Computed values

Q: What does the study of a defect (r2SCAN, against HSE06's band edges) give for a germanium vacancy defect (Vac_Ge) in tetragonal Ca2Ge7O16 (P-4b2)?
A: The defect's formation energy in mid-gap, under the growth that favours it is 4.30 eV.

Task: estimate the r2SCAN+rVV10 result for tetragonal Bi4Ba10O3 (I4/mmm).
Answer: shear modulus 21 GPa and Young's modulus 53 GPa

Q: What does r2SCAN meta-GGA give for tetragonal SnCu3Pt4(101) (I4/mmm) (slab: large)?
A: The adsorption energy of H by r2SCAN is -0.693 eV.

Task: estimate the HSE06+D3 result for CdAlSbTe (Pmn21).
Answer: calculated least direct gap 2.05 eV, calculated band gap with spin-orbit coupling 1.82 eV, density 5.30 g/cm³ and energy above competing phases 7 meV/atom

Task: estimate the r2SCAN+rVV10 result for tetragonal Ga4AsSe3 (I4/mmm) (remark: with most of the surface rearranged).
Answer: share of the equilibrium shape on {001} 15 %

Task: estimate the r2SCAN meta-GGA result for an interstitial cobalt atom (Co_i) in orthorhombic PtNiCa2P2 (Pmc2_1) (remark: with one Ni atom pushed out of its site, with the framework broken).
Answer: binding energy of one added Co atom -1.13 eV

Experimentally, WCa3O6 (P21/c) has a band gap of 3.6 eV (powder, diffuse reflectance).
Q: What does G₀W₀@r2SCAN give for double perovskite WCa3O6?
A: The calculated band gap by G0W0 is 5.29 eV.

Task: estimate the r2SCAN meta-GGA result for tetragonal Mg5SeS4 (I4/mmm).
Answer: density-of-states mass of the electrons 0.72 mₑ, density-of-states mass of the holes 3.13 mₑ, electrons' least distance to the next band, among the states near their edge 0.19 eV, electron mass in the lightest direction 0.36 mₑ, electron mass in the heaviest direction 0.37 mₑ and distance from the electrons' edge to the other spin's 0.00 eV

Task: estimate the r2SCAN meta-GGA result for Cd31VSe32 (C2/m).
Answer: formation energy -0.67 eV/atom

Task: estimate the HSE06 hybrid DFT result for orthorhombic HgCu2GeSeS3 (Pmn2_1).
Answer: calculated least direct gap 0.97 eV and calculated band gap with spin-orbit coupling 0.97 eV

Q: What does a fit to the RPA's screening (on r2SCAN's bands) give for AgZn2BO4 (Pmn21)?
A: The inverse range of the screening is 1.45 Å⁻¹.

Task: estimate the r2SCAN meta-GGA result for cubic Al4GdLa(210) (F-43m).
Answer: surface energy 1.30 J/m2

Q: What does HSE06 hybrid DFT give for Gd(SeO3)Cl (Pnma)?
A: The calculated least direct gap is 6.09 eV and the calculated band gap with spin-orbit coupling is 5.85 eV.

Q: What does r2SCAN+rVV10 give for MnCd4In8Sn3As16 (I-4m2)?
A: The calculated band gap is 0.00 eV.

Q: What does BEEF-vdW, on RPBE's structures give for orthorhombic Ni6Sr3Sb4As2(130) (Immm) (slab: large)?
A: The adsorption energy of C by BEEF-vdW is 2.62 eV.

Task: estimate the r2SCAN meta-GGA result for orthorhombic Sn3InNb12(102) (Pmmm).
Answer: surface energy 2.10 J/m2

Task: estimate the r2SCAN meta-GGA result for orthorhombic MoTi2Ge6 (C222).
Answer: shear modulus 111 GPa and Young's modulus 264 GPa

Task: estimate the DFT (PBEsol) result for CuTa2Te4 (P21/m).
Answer: bulk modulus 71 GPa

Q: What does r2SCAN meta-GGA give for orthorhombic Ni12Nb3Ti(100) (Pmm2) (without spin polarization)?
A: The surface energy is 2.35 J/m2.

Task: estimate the HSE06 hybrid DFT result for rhombohedral LaOF.
Answer: calculated band gap 5.86 eV

Q: What does r2SCAN meta-GGA give for the (111) surface of BaSe2S (P-421m)?
A: The surface energy is 0.36 J/m2.

Q: What does r2SCAN meta-GGA give for monoclinic ZrPt7Na16H16F64 (C2/m)?
A: The magnetic moment is 0.00 μB/atom.

Task: estimate the r2SCAN meta-GGA result for hexagonal WHfSi (P-62m).
Answer: formation energy -0.54 eV/atom

Q: What does r2SCAN meta-GGA give for monoclinic Sc4Se3S2(101) (C2/m)?
A: The work function is 3.61 eV.

Q: What does r2SCAN meta-GGA give for a neutral ruthenium vacancy defect (Vac_Ru) in hexagonal Ru7W (P-6m2)?
A: The change of the net moment by a vacancy is 0.00 μB.

Experiment gives Cd4HgTe5 (alloy, F-43m) a band gap of 1.05 eV (300 K, optical transmission).
Q: What does HSE06 hybrid DFT give for rhombohedral Cd4HgTe5 (R3m)?
A: The calculated least direct gap is 0.98 eV and the calculated band gap with spin-orbit coupling is 0.68 eV.

Task: estimate the r2SCAN meta-GGA result for an interstitial chlorine atom (Cl_i) in monoclinic Hf5ScN6 (C2/m) (remark: with one N atom pushed out of its site, with the framework broken).
Answer: binding energy of one added Cl atom -6.75 eV

Task: estimate the r2SCAN meta-GGA result for tetragonal CdBeGe2As4(110) (I-4).
Answer: surface energy 0.68 J/m2

Q: What does r2SCAN+rVV10 give for a neutral mercury vacancy defect (Vac_Hg) in tetragonal GaHg2AgTe4 (I-42m) (Hg-rich conditions)?
A: The formation energy is 0.98 eV.

In experiments on MoNiSr2O6 (I4/m), the band gap is 2.1 eV (nanostructure, optical absorption).
Task: estimate the HSE06 hybrid DFT result for monoclinic MoNiSr2O6 (C2/m).
Answer: calculated band gap 3.61 eV

Task: estimate the r2SCAN meta-GGA result for monoclinic Zr4BN2 (C2/m).
Answer: density 6.47 g/cm³, energy above competing phases 62 meV/atom, cohesive energy 6.83 eV/atom and states at Fermi level 0.34 per eV per atom

Q: What does r2SCAN+rVV10 give for triclinic CuPbAsO4(011) (P-1)?
A: The surface energy is 0.46 J/m2.